Crystal; Symmetry; System; measured; Functional; Theoretical largest spacing between adjacent energy levels near the Fermi level [eV]; Theoretical HOMO-LUMO gap [eV]
CsAgPSe3; P2_1/c; neutral Li in an interstitial position, 24-atom cell; undoped CsAgPSe3 (P21/c): band gap 2.55 eV (powder, 295 K, diffuse reflectance); rev-vdW-DF2; 0.846; 0.000